Simulation summary

At the HSE06 hybrid DFT level, the (0001) A-type scandium oxide surface (thickness t = 11.1 Å) shows an ionisation energy of 7.98 eV.
According to rVV10, Te_S (site 3 of 4) in NbMoS₄ (#8) (1 out of 24) has an energy of substitution of 1.22 eV.
At the rigid-ion Morse (force field) level, LiCuO (#139) shows a volume per atom of 11.8 Å³ per atom. In experiments on it, the volume is 11.50 Å³/atom (diffraction).
At the DFT-LDA level, the (11-20) surface of MnNiAl (P63/mmc) (4.1 Å film) shows a vacuum work function of 4.67 eV.
According to PET-OMAD-S+D3(BJ) (machine-learned potential), InGaAlP₃ (#156) has a lowest zone-center optical phonon frequency (negative if imaginary) of 49.91 1/cm.
At the PBE+D3(BJ) level, a neutral As-on-Ga antisite in GaAl2PAs2 (P3m1) (24-atom cell, from the pure elements) (remark: doubtful: it includes the strain energy of another functional's geometry) shows an E_f of 2.11 eV.
According to r2SCAN meta-GGA, the (100) alpha-cristobalite-like carbon dioxide surface (thickness t = 6.0 Å) has an ionisation energy of 8.98 eV.
According to DFT (PBE), MnPO4 (Cmcm) has a calculated band gap of 0.00 eV.